Calculated properties

orthorhombic Ta4B3C (Cmcm)
functional: DFT-PBE
mean atomic volume: 11 Å³ per atom

hexagonal V3OsBe3 (P6mm)
functional: DFT-r2SCAN
mean atomic volume: 11 Å³ per atom

Ba2PtPo6 (Fm-3m)
functional: r²SCAN+rVV10
mean atomic volume: 35 Å³ per atom

hexagonal BaTi3Pb5 (P6/mmm), non-spin-polarized
functional: DFT-r2SCAN
mean atomic volume: 26 Å³ per atom

KCd4As3 (P4/mmm)
functional: r²SCAN+rVV10
mean atomic volume: 26 Å³ per atom
lab value: KCd4As3 (R-3m): volume 25.91 Å³/atom (200 K, diffraction)

hexagonal CsMgP (P63/mmc)
functional: DFT-PBE
mean atomic volume: 33 Å³ per atom

cubic K2LiGaF6 (Fm-3m)
functional: DFT-r2SCAN
mean atomic volume: 12 Å³ per atom

tetragonal lithium tetrafluoroborate (LiBF4) (I-4)
functional: DFT-r2SCAN
mean atomic volume: 15 Å³ per atom
lab value: LiBF4 (P3121): volume 12.67 Å³/atom (200 K, diffraction)

V4W3Os5 (P4/mmm)
functional: DFT-r2SCAN
mean atomic volume: 14 Å³ per atom

triclinic magnesium pyroborate
functional: r²SCAN+rVV10
mean atomic volume: 9 Å³ per atom
lab value: volume 9.52 Å³/atom (296 K, diffraction)

K2Fe6O11 (P1)
functional: DFT-r2SCAN
mean atomic volume: 14 Å³ per atom

orthorhombic MnCoP2 (Pmn21)
functional: DFT-r2SCAN
mean atomic volume: 11 Å³ per atom

Zr5Pb3 (P63/mcm)
functional: DFT-r2SCAN
mean atomic volume: 24 Å³ per atom
lab value: volume 23.04 Å³/atom (diffraction)

monoclinic LiLa4CoO8 (C2/m)
functional: r²SCAN+U
mean atomic volume: 13 Å³ per atom

rhombohedral indium monoselenide
functional: r²SCAN+rVV10
mean atomic volume: 29 Å³ per atom

tetragonal Na7BaUP (P4/nmm)
functional: DFT-r2SCAN
mean atomic volume: 37 Å³ per atom